Computed values

orthorhombic boron thiophosphate (I222), germanium-on-phosphorus substitution, 25% Ge
functional: r2SCAN+D3(BJ)
computed widest gap near the Fermi level: 1.990 eV
computed gap between filled and empty levels: 0.000 eV
experiment: undoped BPS4 (alloy, Ibam): band gap 3.3 eV (UV-vis-NIR spectroscopy)

monoclinic In₅AlP₄As₂ (Cm)
functional: HSE06
computed widest gap near the Fermi level: 1.566 eV
computed gap between filled and empty levels: 1.566 eV

monoclinic B₃Al₄NAs₆ (Cm)
functional: HSE06
computed widest gap near the Fermi level: 0.380 eV
computed gap between filled and empty levels: 0.380 eV

trigonal Mo₄S₅Se₃ (P3m1), neutral sulfur vacancy defect (site 1 of 5), 36-atom cell
functional: HSEsol
computed widest gap near the Fermi level: 0.216 eV
computed gap between filled and empty levels: 0.216 eV

ScAl2InO6 (R3), neutral In-on-Sc antisite, 40-atom cell
functional: r²SCAN
computed widest gap near the Fermi level: 3.936 eV
computed gap between filled and empty levels: 3.936 eV

trigonal TlGaSSe (P3m1), neutral selenium vacancy defect (next to 3 Tl), 32-atom cell
functional: HSE03
remark: doubtful: the step to a band edge, which was taken from another method's bands, may not hold here
computed widest gap near the Fermi level: 0.497 eV
computed gap between filled and empty levels: 0.497 eV

triclinic TaNbO₅ (P1)
functional: PBE
computed widest gap near the Fermi level: 2.194 eV
computed gap between filled and empty levels: 2.194 eV

Li2TaNbO6 (R3)
functional: HSEsol
computed widest gap near the Fermi level: 5.067 eV
computed gap between filled and empty levels: 5.067 eV

rhombohedral Rb₂SBr₃I₃ (R3m)
functional: HSE06
computed widest gap near the Fermi level: 1.456 eV
computed gap between filled and empty levels: 1.456 eV

triclinic Ga₈Se₇S (P1), neutral selenium vacancy defect (site 6 of 7), 32-atom cell
functional: HSE06@PBE
remark: doubtful
computed widest gap near the Fermi level: 0.683 eV

orthorhombic TaMo₂ReS₈ (Pmm2), neutral tantalum-on-molybdenum antisite defect (site 2 of 2), 24-atom cell
functional: rev-vdW-DF2
computed widest gap near the Fermi level: 0.387 eV
computed gap between filled and empty levels: 0.000 eV

trigonal Mo₂SSe₂Te (P3m1), under +1.5% of biaxial strain in the (0001) plane
functional: PBE+D3(BJ)
computed widest gap near the Fermi level: 0.329 eV
computed gap between filled and empty levels: 0.329 eV

rhombohedral SnPS₃ (R3̄), thallium-on-tin substitution, 1 in 6
functional: r²SCAN
computed widest gap near the Fermi level: 1.343 eV
computed gap between filled and empty levels: 0.000 eV

hexagonal WMoTe₄ (P6̄m2)
functional: r²SCAN
computed widest gap near the Fermi level: 0.844 eV
computed gap between filled and empty levels: 0.844 eV

Ge7Si3 (Cm)
functional: HSE06@PBE
computed widest gap near the Fermi level: 0.993 eV
computed gap between filled and empty levels: 0.993 eV

trigonal Cd₃S₂Se (P3m1), chlorine-on-selenium substitution (site 2 of 2), 16.7% Cl
functional: PBEsol
computed widest gap near the Fermi level: 0.640 eV
computed gap between filled and empty levels: 0.000 eV